When orthorhombic Nb$_{2}$WCo$_{5}$ (space group Imm2, #44) (in the Nb$_{2}$WMo$_{5}$ lattice) is calculated with r²SCAN+rVV10, the net moment is 1.20 μB/atom.
We ran mBEEF on orthorhombic TiVCr$_{2}$N$_{4}$ (space group Pmm2, #25) and found that its net moment is 0.82 μB/atom.
When monoclinic Na$_{2}$AlNiO$_{4}$ (space group P2/m, #10) (under 2 GPa) is calculated with PBEsol+SOC (remark: not the ground state), the net moment is 0.00 μB/atom.
We ran vdW-DF-C09 on orthorhombic LiCuCl$_{3}$ (space group Cmc2$_{1}$, #36) and found that its net moment is 0.16 μB/atom.
When VSn3S7Se (space group P3m1) (-3% biaxial strain in the (0001) plane) is calculated with DFT (r2SCAN), the net moment is 0.09 μB/atom.
We ran hybrid DFT (HSE06) on rhombohedral CsCrTe$_{2}$ (space group R3m, #160) (+1% biaxial (0001) strain at constant perpendicular cell length) and found that its net moment is 0.75 μB/atom.
We ran DFT (LDA) on OsHBr2Cl4 (space group C2/m) and found that its net moment is 0.37 μB/atom.
When tetragonal CrPt$_{2}$Cu (space group P4/mmm, #123) is calculated with PBEsol+SOC, the net moment is 0.00 μB/atom.
We ran DFT (r2SCAN) on Ru4CoNi3 (space group Imm2) (at 20 GPa) and found that its net moment is 0.18 μB/atom.
We ran mTASK on tetragonal FeNi$_{2}$Ga (space group P4/mmm, #123) (under 7.5 GPa) and found that its net moment is 0.94 μB/atom. As measured, FeNi2Ga (orthorhombic martensite) at ambient pressure has a saturation moment per atom of 0.792 μB (5 K).
We ran DFT-PBEsol on monoclinic Pd$_{3}$PtNi$_{6}$ (space group Cm, #8) (ordering with Cm symmetry, 36% of pairs unlike) and found that its net moment is 0.54 μB/atom.
When hexagonal CrO (space group P$\bar{6}$2m, #189) is calculated with TASK (remark: not the ground state), the net moment is 1.88 μB/atom.
When tetragonal CoNiCu (space group I4mm, #107) is calculated with DFT (r2SCAN), the net moment is 0.81 μB/atom.
We ran TM on orthorhombic CoSiPt$_{4}$ (space group Cmmm, #65) and found that its net moment is 0.36 μB/atom.
We ran vdW-DF2 on A-site-ordered perovskite SrCu$_{3}$Sn$_{4}$O$_{12}$ and found that its net moment is 0.15 μB/atom.
We ran B3LYP on monoclinic AgMnInTe$_{3}$ (space group Cm, #8) (120° spiral spin structure) and found that its net moment is 0.00 μB/atom.
When Ca3NiMnO6 (space group R-3c) (-3.6% biaxial strain in the (11-20) plane, other dimensions held) is calculated with DFT-PBEsol (remark: not the ground state), the net moment is 0.45 μB/atom.
When cubic CsRbCdNiF$_{6}$ (space group F$\bar{4}$3m, #216) (ferromagnetic (001) planes stacked antiferromagnetically) is calculated with DFT (r2SCAN), the net moment is 0.00 μB/atom.
We ran PBEsol+SOC on trigonal Eu$_{2}$O$_{2}$Se (space group P$\bar{3}$m1, #164) (+4.5% uniaxial deformation along [11$\bar{2}$0]) and found that its net moment is 2.39 μB/atom.
When rhombohedral FeCo$_{5}$Pd (space group R3m, #160) (-1.6% uniaxial deformation along [11$\bar{2}$0]) is calculated with DFT (r2SCAN), the net moment is 1.73 μB/atom.
We ran DFT-PBEsol on rhombohedral CrNb$_{2}$AlC$_{3}$ (space group R3m, #160) (in the TiNb$_{2}$AlC$_{3}$ lattice) and found that its net moment is 0.15 μB/atom.
We ran MS-B86bl on bcc Fe (UUD spin structure) and found that its net moment is 0.74 μB/atom. In the lab, Fe (bcc, Im-3m) shows a saturation moment per atom of 2.2 μB.
We ran DFT-PBEsol on tetragonal Fr$_{2}$CuCl$_{5}$ (space group P4/mmm, #123) (remark: doubtful: the k-mesh, or the interpolation on it, may be too coarse) and found that its net moment is 0.09 μB/atom.
When trigonal Zr$_{3}$CrIn$_{2}$C$_{2}$ (space group P3m1, #156) is calculated with DFT (r2SCAN), the net moment is 0.26 μB/atom.